Calculated properties

Within HSE06, rhombohedral Ag3TeS3Cl (No. 160) is found to have a theoretical Eg^dir of 2.45 eV, a theoretical energy gap including spin-orbit interaction of 2.18 eV and a theoretical min. direct gap (incl. SOC) of 2.37 eV.

hexagonal BiRb2Cs4As (No. 187) was studied in HSE06, where its theoretical Eg^dir equals 0.64 eV, its theoretical energy gap including spin-orbit interaction equals 0.17 eV and its theoretical min. direct gap (incl. SOC) equals 0.29 eV.

Within r2SCAN, tetragonal KClF (No. 139) is found to have a theoretical Eg^dir of 3.26 eV.

monoclinic CrCu3F8 (No. 5) was studied in HSE06, where its theoretical Eg^dir equals 0.15 eV.

CaZnGe2O6 (C2/c) was studied in HSE06, where its theoretical Eg^dir equals 4.88 eV and its theoretical energy gap including spin-orbit interaction equals 4.88 eV.

Within r2SCAN, monoclinic CuP4I (No. 4) is found to have a theoretical Eg^dir of 0.99 eV and a theoretical energy gap including spin-orbit interaction of 0.90 eV.

orthorhombic strontium indium sulfide (No. 63) was studied in HSE06, where its theoretical Eg^dir equals 1.86 eV and its theoretical energy gap including spin-orbit interaction equals 1.75 eV.

orthorhombic ThLa2Se5 (No. 62) was studied in HSE06, where its theoretical Eg^dir equals 1.79 eV, its theoretical energy gap including spin-orbit interaction equals 1.63 eV and its theoretical min. direct gap (incl. SOC) equals 1.63 eV.

CuInS2 (Pna21) was studied in HSE06, where its theoretical Eg^dir equals 1.22 eV and its theoretical energy gap including spin-orbit interaction equals 1.20 eV. Measurements on CuInS2 (I-42d) find a band gap of 1.54 eV (direct) and a band gap of 1.5 eV (optical absorption and thermoreflectance).

Within r2SCAN+U, triclinic CoLi3O3 (No. 2) is found to have a theoretical Eg^dir of 2.05 eV.

Within GW (G₀W₀@r2SCAN), BaNb2V2O11 (R-3m) is found to have a theoretical Eg^dir of 3.91 eV, a quasi-particle pole strength at the valence band top of 0.73, a CBM quasiparticle weight Z of 0.77, a theoretical energy gap including spin-orbit interaction of 3.87 eV and a theoretical min. direct gap (incl. SOC) of 3.87 eV.

Within HSE06, trigonal PtLaSbO6 (No. 149) is found to have a theoretical Eg^dir of 4.28 eV, a theoretical energy gap including spin-orbit interaction of 4.10 eV and a theoretical min. direct gap (incl. SOC) of 4.13 eV.

Within HSE06, tetragonal OsRb4O4 (No. 87) is found to have a theoretical Eg^dir of 2.29 eV.

Within r2SCAN+rVV10, trigonal CaSb4Te7 (No. 164) is found to have a theoretical Eg^dir of 0.45 eV and a theoretical energy gap including spin-orbit interaction of 0.00 eV.

Within r2SCAN+U, AgCrMo2O8 (P-3m1) is found to have a theoretical Eg^dir of 2.86 eV.

rhombohedral NiZnSr3O6 (No. 167) was studied in HSE06, where its theoretical Eg^dir equals 3.19 eV and its theoretical energy gap including spin-orbit interaction equals 3.15 eV.